{"formula": "In5AlSb6", "sg": "C222", "xc": "DFT-PBEsol", "volume per atom [A^3/atom]": 33.7}
{"formula": "Nb2MoCu", "sg": "P4/mmm", "xc": "PET-MAD-S 1.6 (machine-learned potential)", "heat of formation [eV atom⁻¹]": 0.00}
{"formula": "Hg2Ga3AlIn2", "sg": "Immm", "xc": "DFT-PBEsol", "frequency of the lowest Γ-point optical mode (negative values denote imaginary frequencies) [cm^-1]": 11.14}
{"formula": "InGaCrAlO6", "sg": "R3", "case": "spins parallel", "xc": "DFT-HSE06", "computed VBM–CBM gap [eV]": 3.96}
{"formula": "Mn2PbAl", "sg": "P4/mmm", "xc": "optB86b-vdW", "remark": "doubtful: the cells may differ in a second way, such as a distortion that only some of them made, so their differences needn't come from the stated change", "heat of formation [eV atom⁻¹]": 0.28}
{"formula": "AgInSe2 (silver indium selenide)", "sg": "R-3m", "experimental value": "AgInSe2 (I-42d): volume 27.27 Å³/atom (diffraction)", "xc": "DFT-r2SCAN", "volume per atom [A^3/atom]": 22.6}
{"formula": "CdSnZn2Te4", "sg": "Ama2", "xc": "AM05", "remark": "doubtful: it includes the strain energy of another functional's geometry", "ΔE relative to the I-4 configuration [meV atom⁻¹]": 4.344}
{"formula": "tetragonal yttrium niobate", "sg": "I41/a", "case": "at 8 GPa", "experimental value": "YNbO4 (C2/c) at ambient pressure: volume 12.22 Å³/atom (diffraction)", "xc": "DFT-r2SCAN", "volume per atom [A^3/atom]": 11.7}
{"formula": "Pb4CdS2Se3", "sg": "R-3m", "xc": "DFT-r2SCAN", "Debye temperature (elastic) [K]": 197.4}
{"formula": "TiIrCuIn", "sg": "F-43m", "xc": "PET-OMat-S (machine-learned potential)", "bulk elastic modulus [GPa]": 155}
{"formula": "MoNbS4", "sg": "Pmma", "xc": "HSE06+D3(BJ)", "density of states N(E) averaged over approximately E_F ± 0.4 eV [states/eV per atom]": 0.327}
{"formula": "SrCaMg4Al4N8", "sg": "P1", "case": "+1.5% biaxial strain in the (001) plane", "xc": "vdW-DF2", "volume per atom [A^3/atom]": 13.0}
{"formula": "K2NiF4-type strontium orthotitanate", "case": "+4.5% uniaxial strain along [110]", "xc": "PBEsol+U", "remark": "doubtful", "m_e* [m_0]": 0.71}
{"formula": "Ba2PtFeZn6", "sg": "Fm-3m", "case": "at 8 GPa", "xc": "DFT-PBEsol", "volume per atom [A^3/atom]": 19.8}
{"formula": "CO2 (carbon dioxide)", "sg": "Pbcn", "case": "at 1.5 GPa", "experimental value": "CO2 (Pa-3) at ambient pressure: volume 14.82 Å³/atom (150 K, diffraction)", "xc": "r²SCAN+D3(BJ)-ATM", "volume per atom [A^3/atom]": 12.7}
{"formula": "Nb2MoO8", "sg": "C2/m", "xc": "SCAN+rVV10", "computed minimum direct band gap [eV]": 0.890}
{"formula": "Sc2CoAs", "sg": "Amm2", "case": "+2.4% biaxial strain in the (010) plane", "xc": "DFT-r2SCAN", "density of states N(E) averaged over approximately E_F ± 0.2 eV [states/eV per atom]": 0.440, "avg. Fermi velocity v_F [10⁵ m/s]": 2.044, "ΔE vs. the undeformed cell [meV atom⁻¹]": 10.18, "average in-plane stress (tensile positive) [GPa]": 4.205}
{"formula": "Ti2NbB4", "sg": "Immm", "xc": "WC", "density of states N(E) averaged over approximately E_F ± 0.2 eV [states/eV per atom]": 0.310}
{"formula": "HgMg4Se2Te3", "sg": "R3m", "xc": "MACE-MPA-0+D3(BJ) (machine-learned potential)", "elastic stiffness coefficient c44 [GPa]": 10.33, "Hill-averaged Poisson ratio": 0.368, "aggregate compressional wave velocity V_P [km s⁻¹]": 3.696, "transverse sound velocity v_t of the polycrystalline aggregate [km s⁻¹]": 1.686, "Debye temperature (elastic) [K]": 180.7}
{"formula": "C6H18B3Cl6N3Ge3", "sg": "R3c", "xc": "TM", "remark": "doubtful: it includes the strain energy of another functional's geometry", "heat of formation [eV atom⁻¹]": -0.50}
{"formula": "SrMgZnSi2", "sg": "I-4m2", "xc": "DFT-r2SCAN", "density of states N(E) averaged over approximately E_F ± 0.4 eV [states/eV per atom]": 0.232}
{"formula": "MoPt2-type VNi2", "case": "+2.4% biaxial strain in the (001) plane", "xc": "optB86b-vdW", "density of states N(E) averaged over approximately E_F ± 0.2 eV [states/eV per atom]": 0.933, "avg. Fermi velocity v_F [10⁵ m/s]": 3.307}
{"formula": "HfSnPt2Te8", "sg": "P2/m", "xc": "r²SCAN+rVV10", "volume per atom [A^3/atom]": 29.0}
{"formula": "Ag8Cu", "sg": "C2/m", "case": "+4.5% biaxial strain in the (100) plane, other dimensions held", "xc": "SG4", "density of states N(E) averaged over approximately E_F ± 0.2 eV [states/eV per atom]": 0.277}
{"formula": "CaGeS2O8", "sg": "R-3m", "xc": "DFT-r2SCAN", "remark": "doubtful", "m_e* [m_0]": 0.96}
{"formula": "SiP2O7 (silicon pyrophosphate)", "sg": "P63/m", "experimental value": "SiP2O7 (P21/c): volume 10.88 Å³/atom (diffraction)", "xc": "DFT-PBEsol", "volume per atom [A^3/atom]": 11.7}
{"formula": "SrSbAsO6", "sg": "P-31m", "xc": "HSE06+BSE", "binding energy of the first direct exciton [eV]": 0.798, "589 nm reflectivity [%]": 10.30, "refractive index at a wavelength of 589 nm": 1.946}
{"formula": "Sr2ScO3F", "sg": "P4/nmm", "xc": "DFT-HSE06", "heat of formation [eV atom⁻¹]": -3.43}
{"formula": "Hf2FePtSb2", "sg": "I-42d", "case": "+1.2% biaxial strain in the (001) plane", "xc": "DFT-r2SCAN", "volume per atom [A^3/atom]": 20.2}
{"formula": "B5PAs3Sb", "sg": "R3m", "xc": "MACE-MPA-0 (machine-learned potential)", "volume per atom [A^3/atom]": 14.3}
{"formula": "CdTiWO6", "sg": "P-31c", "xc": "DFT-HSE06", "computed VBM–CBM gap [eV]": 4.17}
{"formula": "NpS2", "sg": "P4/nmm", "xc": "MACE-MPA-0 (machine-learned potential)", "remark": "without LO-TO splitting", "maximum zone-center phonon frequency (no LO-TO splitting) [cm^-1]": 306}